Calculated properties

LiInSSe in I2_12_12_1, -3% uniaxial strain along [100] by DFT-PBEsol => static dielectric constant κ 8.8
SrCa2Se3 in P-3m1 by GAM => static dielectric constant κ 13.8
NaTlSe2S in Cm by SG4 (remark: doubtful) => static dielectric constant κ 22.4
β-Lu2Si2O7, at 12 GPa by DFT-r2SCAN => static dielectric constant κ 8.5
CsAgF2 in R-3m by DFT-PBEsol => static dielectric constant κ 4.3
AlGa3S6 in P1 by DFT-PBEsol => static dielectric constant κ 10.1
K2Li4PSb in Pmm2 by PBEsol+D4 (remark: doubtful) => static dielectric constant κ 11.4
BeZnSeTe in R3m, +4.5% uniaxial strain along [1-100], other dimensions held by DFT-PBEsol (remark: doubtful) => static dielectric constant κ 10.1
half-Heusler ZrRhBi by DFT-r2SCAN => static dielectric constant κ 24.2
CsClF6 in R-3, -0.8% biaxial strain in the (0001) plane by DFT-r2SCAN => static dielectric constant κ 8.5
Zn2SnO4 in I-42m by DFT-PBEsol (remark: doubtful) => static dielectric constant κ 8.7
Al4NP2As in Pmm2, -1% uniaxial strain along [001] by DFT-r2SCAN (remark: doubtful) => static dielectric constant κ 11.4
MgSiPAs in Cc by DFT-PBEsol (remark: doubtful) => static dielectric constant κ 12.0
Ag2TaAsO6 in P-1 by DFT-PBEsol => static dielectric constant κ 14.2
BiSbO4 in I4_1/a by r²SCAN+D3(BJ) => static dielectric constant κ 32.8 [experiment: BiSbO4 (C2/c): static permittivity = 19.3 (powder, microwave dielectric measurement)]
LiIrSe2 in R-3m by DFT-r2SCAN (remark: doubtful: two programs disagree under PBEsol) => static dielectric constant κ 38.8